Simulation summary

Crystal  Space group  System  Functional  Remark  Result  experiment
orthorhombic ordered Cd0.75Hg0.25Te  Pmm2  -  HSE06 hybrid DFT  -  heat of formation -0.51 eV atom⁻¹  -
orthorhombic ordered LaCuAl0.5In0.5Ga2  Pmm2  -  HISS+SOC  -  volume 19.9 Å^3/atom  -
Ba2PtNi3  R-3m  -  WC  -  electronic DOS in a window of about ±0.2 eV centered on the Fermi energy 0.550 states/eV per atom  -
tetragonal CrPd5Cu2  I4/mmm  -  HSE06 hybrid DFT  not the ground state; doubtful: the cell isn't fully relaxed  net spin moment 0.41 Bohr magnetons per atom  -
rhombohedral ordered Na0.8Li0.2I  R-3m  biaxial ε_∥ = +1%, (11-20) plane  SevenNet-l3i5 (machine-learned potential)  -  ΔE vs. the undeformed cell 0.575 meV per atom; mean in-plane stress σ_∥ (positive = tensile) 0.273 GPa  -
BaGe6  Cmcm  -  r2SCAN meta-GGA  -  electronic DOS in a window of about ±0.4 eV centered on the Fermi energy 0.244 states/eV per atom  -
hcp Lu  -  -  DFT-LDA  -  volume 26.0 Å^3/atom  volume 29.69 Å³/atom (diffraction)
Co3AgAl4  P4/mmm  at 3 GPa  HSE12s  doubtful: the k-mesh, or the interpolation on it, may be too coarse  electronic DOS in a window of about ±0.2 eV centered on the Fermi energy 0.237 states/eV per atom  -
orthorhombic CsRbZnH4  Cmcm  -  GGA-PBEsol  -  heat of formation -0.14 eV atom⁻¹  -
Pb4Hg2Se5Te  P-3m1  -  HSE06 hybrid DFT  -  heat of formation -0.43 eV atom⁻¹  -
rhombohedral ZnInPS  R3m  -  CAM-B3LYP  -  volume 23.0 Å^3/atom  -
Cs2TlCl5  I4mm  +1.5% uniaxial strain along [110]  GGA-PBEsol  -  hole effective mass m_h* harmonically averaged over directions 1.991 m0; ΔE vs. the undeformed cell 0.175 meV per atom; uniaxial stress (+ tensile, − compressive) 0.142 GPa  -
tetragonal LaFeNb2O7Br  P4/mmm  -  PET-OMat-S (machine-learned potential)  -  volume 15.7 Å^3/atom  -
tetragonal ScMn2Zn4  I4/mmm  -  r2SCAN meta-GGA  not the ground state  c13 46.72 GPa; c33 156.9 GPa; c44 43.46 GPa; largest on-site spin moment 3.841 Bohr magnetons; VRH Poisson's ratio 0.262; longitudinal sound velocity v_l (polycrystalline) 4.987 km s⁻¹  -
tetragonal MgSn3N4  I4/mmm  -  MACE-MPA-0 (machine-learned potential)  -  heat of formation 0.15 eV atom⁻¹  -
trigonal ordered Na0.5Li0.5VS2  P-3m1  -  PET-OMAD-S (machine-learned potential)  -  G_H 53.67 GPa; aggregate Young's modulus Y (VRH) 132.5 GPa; c11 174.0 GPa; c12 56.08 GPa; c13 38.33 GPa; c33 141.0 GPa  -
monoclinic YSc6InN8  C2/m  -  PBE0  -  calculated lowest direct bandgap 2.138 eV  -
monoclinic NiPtAg4Cu10  Pm  -3% uniaxial deformation along [001]  EAM (force field)  -  volume 13.4 Å^3/atom  -
LaRuSnSi  P21/m  on the lattice of LaRuGeSi  SCAN  -  electronic DOS in a window of about ±0.2 eV centered on the Fermi energy 0.347 states/eV per atom  -
orthorhombic Si2CGe  Cmm2  +1% uniaxial deformation along [001]  GFN1-xTB (tight binding)  -  calculated band gap E_g 0.00 eV  -
monoclinic ordered CoSi0.5Ge0.5  Cm  [001] axis strained by +1.6%, remaining dimensions unchanged  r2SCAN meta-GGA  -  electronic DOS in a window of about ±0.2 eV centered on the Fermi energy 0.515 states/eV per atom; ΔE vs. the undeformed cell 3.470 meV per atom; uniaxial stress (+ tensile, − compressive) 5.653 GPa  -
OsRuRh8  P2/m  -  r2SCAN meta-GGA  -  volume 13.7 Å^3/atom  -
monoclinic AuCu3Sn4  C2/m  biaxial ε_∥ = -2.4%, (100) plane  DFT-LDA  -  electronic DOS in a window of about ±0.2 eV centered on the Fermi energy 0.318 states/eV per atom  -
monoclinic Ba2MnB2O6  C2/m  ferromagnetic (001) planes stacked antiferromagnetically  HSE06 hybrid DFT  -  largest on-site spin moment 4.599 Bohr magnetons  -